DFT results

Crystal	Space group	System	Functional	Remark	Result	experiment
InGaPAs	Pmm2, no. 25	-	MACE-MPA-0 (machine-learned potential)	-	volume per atom 25.1 Å³/atom	-
CoNi4Si10	R-3m, no. 166	-	PBEsol	-	lattice parameter a 3.792 Å; c lattice constant 46.45 Å; crystallographic density D_x 4.948 g/cm^3; mean nearest-neighbour (NN) spacing 2.303 Å; distance from silicon to the closest atom in its first coordination shell 2.264 Å; longest Si–neighbour distance in the first coordination sphere 2.675 Å	-
InAlSb2	R3m	-	PBE	-	enthalpy of formation -0.13 eV/atom	-
Zn6S3Se2Te	P3m1, no. 156	-	MACE-MPA-0 (machine-learned potential)	-	enthalpy of formation -0.69 eV/atom	-
LiPbAs	P4_2/mmc, no. 131	-	PBEsol	-	volume per atom 27.2 Å³/atom	-
ZnSiSb2	R3m, no. 160	-	PBEsol	-	volume per atom 27.4 Å³/atom	-
10H-zinc sulphide	-	+2% biaxial strain parallel to (10-10)	Stillinger-Weber (force field)	-	volume per atom 20.1 Å³/atom	unstrained ZnS (10-layer polytype, P63mc): volume = 19.76 Å³/atom (diffraction)
NaLiZr4O8	F-43m	-	PET-OMat-S (machine-learned potential)	-	volume per atom 13.8 Å³/atom	-
Sn2GePb	P3m1, no. 156	uniaxial [0001] strain of -1%	SCAN	-	calculated energy band gap 0.00 eV	-
germanium tetrabromide (GeBr4)	P-43m, no. 215	+4.5% biaxial strain parallel to (001)	r2SCAN+D3(BJ)	-	calculated energy band gap 2.90 eV	-
Ga2AlN2As	P3m1, no. 156	-	PET-OMat-S (machine-learned potential)	-	enthalpy of formation -0.29 eV/atom	-
KLaSn2O6	P4/mmm, no. 123	-1% biaxial strain parallel to (110)	PBE	-	E(ε) − E(0) 2.670 meV per atom; average in-plane stress (tensile positive) -2.997 GPa	-
FePtCo6	P4/mmm, no. 123	-	MACE-MPA-0 (machine-learned potential)	-	B_0 189 GPa	-
HfWGa6	C2/m, no. 12	-	SevenNet-l3i5 (machine-learned potential)	-	enthalpy of formation -0.15 eV/atom	-
ordered Cd0.5Zn0.5O	P-4m2, no. 115	-	PBE	-	enthalpy of formation -1.19 eV/atom	-
Li3TaO4	Pmn21	-	PBE	-	average electron effective mass 0.69 m_0	-
RhCo2	P-3m1, no. 164	(0001) biaxial strain, ε_∥ = +2%, ε_⊥ = 0	PBEsol	-	magnetization M 1.17 Bohr magnetons per atom	-
In4AsN3	P-43m, no. 215	-	PBE	-	volume per atom 19.0 Å³/atom	-
magnesium orthosilicate (Mg2SiO4)	Fd-3m, no. 227	uniaxial [110] strain of -2.4%	PBEsol	-	E(ε) − E(0) 5.521 meV per atom; uniaxial stress (tension positive) -7.656 GPa	-
CaZrPd4P4	C2/m, no. 12	+1% biaxial strain parallel to (100)	PBE	-	volume per atom 16.4 Å³/atom	-
Al2NP	R3m, no. 160	-	r2SCAN	-	B_0 122 GPa	-
TiTaNbC3	P3m1, no. 156	-	SevenNet-l3i5 (machine-learned potential)	-	volume per atom 11.0 Å³/atom	-
SrNb3S6	R3m, no. 160	-	MACE-MPA-0 (machine-learned potential)	without LO-TO splitting	ω_max(Γ) 357 1/cm	-
In3GaSbAs3	Pm, no. 6	-	PBE	-	B_0 46 GPa	-
rock salt scandium arsenide	Fm-3m, no. 225	+1% biaxial strain parallel to (001)	LDA	-	mean density of states in a window of roughly ±0.2 eV centred on E_F 0.139 states/eV per atom; E(ε) − E(0) 2.836 meV per atom; average in-plane stress (tensile positive) 2.412 GPa	-
AgCuS	Cmcm	-	PBE	-	longest Cu–neighbour distance in the first coordination sphere 2.311 Å	-
B2 TiRu	-	-	PBEsol	-	lattice parameter a 3.045 Å; crystallographic density D_x 8.763 g/cm^3; mean nearest-neighbour (NN) spacing 2.637 Å; distance from ruthenium to the closest atom in its first coordination shell 2.637 Å; longest Ru–neighbour distance in the first coordination sphere 2.637 Å	a = 3.06 Å
ordered Na1.5Li0.5O	Pn-3m, no. 224	-	PBEsol+D3(BJ)	-	average electron effective mass 0.37 m_0	-
Ti2N2O	Cmc21	+2% uniaxial strain along [100], other dimensions held	PBE	-	E(ε) − E(0) 3.853 meV per atom; uniaxial stress (tension positive) 3.663 GPa	-
KInTe2	I4/mcm	+3% biaxial strain in the (110) plane	GLLB-SC	-	harmonic mean of the directional hole effective masses 0.760 m_0	-
Na2CO3	C2/m	-1.5% biaxial strain in the (001) plane	PBEsol	-	average electron effective mass 0.62 m_0	-
Li2PBiO6	R3, no. 146	-	AM05	-	volume per atom 10.5 Å³/atom	-